First-principles data

compound, space group, system, method, atomic volume [Å^3/atom], lab value
In₅As₃S₃, "Cm, monoclinic", -, DFT (r2SCAN), 28, -
La₂O₂Te, "I4/mmm, tetragonal", -, HSE06+D3, 21, volume = 22.26 Å³/atom (diffraction)
KLiMgTe₂, "P2/m, monoclinic", -, DFT (r2SCAN), 32, -
AlTe, "P6₃/mmc, hexagonal", -, r²SCAN+rVV10, 31, -
Ca2Cd3Se5, I-4m2, -, r²SCAN+rVV10, 31, -
apatite-type Ba₂La₃Si₃O₁₂F, -, -, DFT (r2SCAN), 15, -
Fe5Pt6Ge, Immm, -, DFT (r2SCAN), 14, -
La₄Pt₃Te, "Cmcm, orthorhombic", -, r²SCAN+rVV10, 27, -
BiAl₇Ta₁₆O₄₈, "Fmmm, orthorhombic", no spin, DFT (r2SCAN), 11, -
CoGa4Al, I4/mcm, -, DFT (r2SCAN), 15, -
wurtzite GaN, P63mc, -, DFT (r2SCAN), 11, volume = 11.52 Å³/atom (diffraction)
V₄₀C₁₆S, "P1, triclinic", no spin, DFT (r2SCAN), 11, -
pyrochlore Y₂Mn₂O₇, -, -, r²SCAN+rVV10, 11, volume = 11.03 Å³/atom (diffraction)
ZrTa₂Pd₉, "I4/mmm, tetragonal", -, DFT (r2SCAN), 15, -
AgMnBr₄, "P2₁/c, monoclinic", -, r²SCAN+rVV10, 27, -
BaCu2Sn2, P4/nmm, -, DFT (r2SCAN), 24, -
Sc₇NbN₈, "Fm3̄m, cubic", -, DFT (r2SCAN), 11, -
Ta₃Ru₄Cu, "Pmmm, orthorhombic", -, DFT (r2SCAN), 15, -
Li₂TeI₆, "R3̄, rhombohedral", -, r²SCAN+D4, 36, -
CoB, "Cmcm, orthorhombic", no spin, DFT (r2SCAN), 8, CoB (Pnma): volume = 7.86 Å³/atom (diffraction)
NbV3C2, Imma, -, r²SCAN+rVV10, 12, -
ordered InSe₀.₅S₀.₅, "P3m1, trigonal", -, rev-vdW-DF2, 33, -
PtGaO₄, "I4₁md, tetragonal", -, DFT (r2SCAN), 10, -
Ca2TaVO6, P21/m, -, r²SCAN+U, 12, -